Benchmark for NaH3ZnO3 (P42bc)

Lattice constant a. Calculations give 10.79 Å with HSE06 hybrid DFT. Experiment gives 10.831 Å (X-ray structure analysis) and 10.839 Å (190 K).

Lattice constant c. Calculations give 5.409 Å with HSE06 hybrid DFT. In the lab it is 5.308 Å (190 K).